First-principles data

formula	symmetry	case	functional	remark	result	experiment
CuGa4Al	I4/mcm	neutral Al vacancy defect (Vac(Al)), 24-atom supercell	DFT-r2SCAN	-	average DOS within approximately ±0.4 eV of the Fermi level 0.269 states/eV per atom	-
Hf6CoP2	P31m	Mo on the Hf site (Mo(Hf)) (14-fold site), 1-in-18 replacement	r²SCAN+SOC	-	average DOS within approximately ±0.4 eV of the Fermi level 0.627 states/eV per atom	-
4H-NbSe2	P-6m2	-	rVV10	-	average DOS within approximately ±0.4 eV of the Fermi level 0.763 states/eV per atom	-
Zr6C2NSe3	C2/m	-	HISS	-	average DOS within approximately ±0.4 eV of the Fermi level 0.337 states/eV per atom	-
MgPd2As	Pnma	-	DFT-HSE06	-	average DOS within approximately ±0.4 eV of the Fermi level 0.248 states/eV per atom	-
cubic CuCr2O4	-	-	DFT (LDA)	-	average DOS within approximately ±0.4 eV of the Fermi level 0.604 states/eV per atom; spin polarization near the Fermi level 94.24 %; largest atomic spin magnetic moment 2.514 μB	CuCr2O4 (Fddd): ordered moment 2.61 μB (for Cr, 2 K, neutron powder diffraction)
Nb6SnS8	P-3	Se on the S site (Se(S)) (4-fold site), 1-in-24 replacement	DFT-r2SCAN	-	average DOS within approximately ±0.4 eV of the Fermi level 0.233 states/eV per atom	-
Y8PtSe3S4	R-3m	neutral H in an interstitial position (H(i)), 32-atom supercell	DFT-r2SCAN	-	average DOS within approximately ±0.4 eV of the Fermi level 0.407 states/eV per atom	-
Ti6PtSn	Pm-3	neutral Pt vacancy defect (Vac(Pt)), 32-atom supercell	DFT-r2SCAN	-	average DOS within approximately ±0.4 eV of the Fermi level 1.138 states/eV per atom	-
TiAg2Cu3Al4	Cm	-	DFT-HSE06	-	average DOS within approximately ±0.4 eV of the Fermi level 0.361 states/eV per atom	-
Ag3In	C2/m	-	DFT-PBEsol	-	average DOS within approximately ±0.4 eV of the Fermi level 0.300 states/eV per atom	-
ordered Hf0.5Zr0.5Si	Amm2	As on the Si site (As(Si)) (next to 4 Hf, 2 Si and 3 Zr), 1-in-12 replacement	DFT-r2SCAN	-	average DOS within approximately ±0.4 eV of the Fermi level 0.353 states/eV per atom	-
SnZrNb2S8	P3m1	neutral Nb vacancy defect (Vac(Nb)) (site 1 of 2), 48-atom supercell	r²SCAN+D3(BJ)	-	average DOS within approximately ±0.4 eV of the Fermi level 0.275 states/eV per atom	-
CsCl-type VRu	-	Cr on the vanadium site (Cr(V)), 1-in-16 replacement	DFT-r2SCAN	doubtful: the cells may be in different spin or electronic states, so their differences needn't come from the stated change	average DOS within approximately ±0.4 eV of the Fermi level 0.963 states/eV per atom; spin polarization near the Fermi level 56.36 %; total spin moment per cell 14.4 μB	-
CaAu4Al8Si	P4mm	neutral Au-on-Al antisite (site 1 of 4), 28-atom cell	DFT-PBEsol	-	average DOS within approximately ±0.4 eV of the Fermi level 0.287 states/eV per atom	-
La2Ir3NiP4	P-4m2	-	DFT-HSE06	-	average DOS within approximately ±0.4 eV of the Fermi level 0.379 states/eV per atom	-
IrPt4Ni7	P-3m1	-	DFT (LDA)	-	average DOS within approximately ±0.4 eV of the Fermi level 1.522 states/eV per atom; spin polarization near the Fermi level -36.57 %; largest atomic spin magnetic moment 0.701 μB	-
ordered Hf0.5Ti0.5Se2	P2/m	-	r²SCAN+D3(BJ)	-	average DOS within approximately ±0.4 eV of the Fermi level 0.186 states/eV per atom	-
RuRhGa2	P4/mmm	Au substituting for Rh, 1 in 8	BEEF-vdW	-	average DOS within approximately ±0.4 eV of the Fermi level 0.340 states/eV per atom	-
Fe6Ga2B	P31m	-	DFT-HSE06	-	average DOS within approximately ±0.4 eV of the Fermi level 0.260 states/eV per atom; spin polarization near the Fermi level -40.64 %; largest atomic spin magnetic moment 2.969 μB	-
NbIr2Rh	P4/mmm	Ta on the Nb site (Ta(Nb)), dopant: Ta, 25%	OFR2	doubtful: the k-mesh, or the interpolation on it, may be too coarse	average DOS within approximately ±0.4 eV of the Fermi level 0.453 states/eV per atom	-
Fe3Pt4PdNi4	Pm	-	DFT-HSE06	-	average DOS within approximately ±0.4 eV of the Fermi level 0.283 states/eV per atom; spin polarization near the Fermi level -29.12 %; largest atomic spin magnetic moment 3.694 μB	-
YbAg2Si2	I4/mmm	Pb on the Ag site (Pb(Ag)), 1-in-10 replacement	DFT-PBEsol	doubtful: the average over energy may be far from the value at the Fermi level itself, and can even change the other way	average DOS within approximately ±0.4 eV of the Fermi level 2.233 states/eV per atom	-
HfZrTi4N6	P3m1	neutral N vacancy defect (Vac(N)) (site 2 of 6), 48-atom supercell	HISS	-	average DOS within approximately ±0.4 eV of the Fermi level 0.316 states/eV per atom	-
Pd20Te7	R-3	Sn on the Pd site (Sn(Pd)) (site 1 of 4), 1-in-20 replacement	rev-vdW-DF2	-	average DOS within approximately ±0.4 eV of the Fermi level 0.495 states/eV per atom	-
Mg3AuZn8	Cm	-	DFT-HSE06	-	average DOS within approximately ±0.4 eV of the Fermi level 0.198 states/eV per atom	-
Ta3AlC2	P6_3/mmc	Mg on the Al site (Mg(Al)), dopant: Mg, 12.5%	DFT-HSE06	-	average DOS within approximately ±0.4 eV of the Fermi level 0.192 states/eV per atom	-
SrHg2InSb	C2/m	-	r²SCAN+rVV10	-	average DOS within approximately ±0.4 eV of the Fermi level 0.256 states/eV per atom	-
Ni2In3	P-3m1	Ta on the Ni site (Ta(Ni)), 1-in-12 replacement	MS-B86bl	-	average DOS within approximately ±0.4 eV of the Fermi level 0.412 states/eV per atom	-
CaNi2Pd2Ga6	Amm2	-	OFR2	-	average DOS within approximately ±0.4 eV of the Fermi level 0.371 states/eV per atom; enthalpy of mixing ΔH_mix from the P-6m2 end members CaPd4Ga6 and CaNi4Ga6 -5.893 meV/atom	-
orthorhombic Co2Si	-	Ga on the Co site (Ga(Co)) (site 2 of 2), 1-in-16 replacement	DFT-HSE06	doubtful: the cell isn't fully relaxed	average DOS within approximately ±0.4 eV of the Fermi level 0.204 states/eV per atom; spin polarization near the Fermi level 10.57 %; total spin moment per cell 14.94 μB; largest atomic spin magnetic moment 1.567 μB	-
TiIr3	P6_3/mmc	vanadium on the Ti site, 1-in-6 replacement	AM05	-	average DOS within approximately ±0.4 eV of the Fermi level 0.837 states/eV per atom	-